Computed values

GaInAl2N4 (space group P4/mmm) (at 4 GPa) was studied in PBEsol, where its lattice parameter a equals 3.023 Å, its unit-cell parameter c equals 8.481 Å, its density equals 6.312 g/cm^3, its ⟨dNN⟩ equals 2.030 Å, its shortest N–X distance (X in the first shell) equals 1.993 Å and its largest N–ligand distance in the first coordination shell equals 2.247 Å. Al4P2AsSb (space group Pmm2, no. 25) (ε_[010] = -2%, uniaxial) was studied in PBEsol, where its mean atomic volume equals 23 Å3/atom. Within PBE, hexagonal Mn3Ga (remark: not the ground state) is found to have a density of 8.134 g/cm^3, a ⟨dNN⟩ of 2.485 Å, a lattice parameter a of 5.146 Å, a unit-cell parameter c of 4.175 Å and an average Ga-site bond length (12 nearest neighbors) of 2.588 Å. In experiments on Mn3Ga (P63/mmc), a = 5.401 Å (powder, X-ray diffraction). In experiments on Mn3Ga (tetragonal, I4/mmm), the density is 7184 kg/m³ (300 K, from X-ray cell). ScZnAlO4 (space group R3m, no. 160) ((0001) plane strained biaxially by -2.4%) was studied in PBEsol, where its mean atomic volume equals 10 Å3/atom. Within PBEsol, In3GaO6 (space group R3, no. 146) ((0001) plane strained biaxially by -2%) is found to have a (0001) out-of-plane strain of 2.066 %. Within MACE-MPA-0 (machine-learned potential), ZrTiN2 (space group P-6m2) is found to have a mean atomic volume of 11 Å3/atom. Within PBE, WVO4 (space group Pmma, no. 51) (ε_[100] = +1%, uniaxial) is found to have a largest W–ligand distance in the first coordination shell of 1.994 Å and an average Poisson strain of -0.394 %. SbCl3 (space group R-3, no. 148) was studied in PBE+D3(BJ), where its density equals 2.946 g/cm^3, its ⟨dNN⟩ equals 2.458 Å, its lattice parameter a equals 7.133 Å, its unit-cell parameter c equals 17.50 Å and its average Cl-site bond length (2 nearest neighbors) equals 2.744 Å. As measured, SbCl3 (orthorhombic, Pnma) has a density of 3.06 g/cm³ (298 K). Within HSE06, a sheet of GaTe (+2% uniaxial strain in its plane, at right angles to a shortest lattice vector) is found to have a theoretical direct band gap of 2.564 eV. Na2GeO3 (space group Cmc21, no. 36) ((001) plane strained biaxially by +3%) was studied in WC, where its hole conductivity effective mass (directional harmonic mean) equals 3.158 m0. Within PBE, BeMgO2 (space group P3m1, no. 156) (remark: doubtful) is found to have a hole conductivity effective mass (directional harmonic mean) of 1.244 m0. Al4PAs3 (space group Pmm2, no. 25) ((001) plane strained biaxially by -0.8%) was studied in PBEsol+D3(BJ), where its electron effective mass m* equals 0.29 m0. Within revPBE, InAl2 (space group I4/mmm, no. 139) (pressure: 4 GPa) (remark: doubtful) is found to have a mean density of states in a window of roughly ±0.2 eV centred on EF of 0.395 states/eV per atom. Within r2SCAN, K3NaTe2O6 (space group P-3, no. 147) is found to have a hole conductivity effective mass (directional harmonic mean) of 2.092 m0. Within GFN1-xTB (tight binding), Mo3SnS8 (space group Imm2) (+2.25% biaxial strain in the (010) plane) is found to have a mean density of states in a window of roughly ±0.4 eV centred on EF of 0.197 states/eV per atom. Al2PAs (space group P3m1) (on the lattice of Ga2PAs) was studied in PBE, where its frequency of the lowest Γ-point optical mode (negative values denote imaginary frequencies) equals 88.30 cm^-1 and its ⟨ε∞⟩ equals 8.826.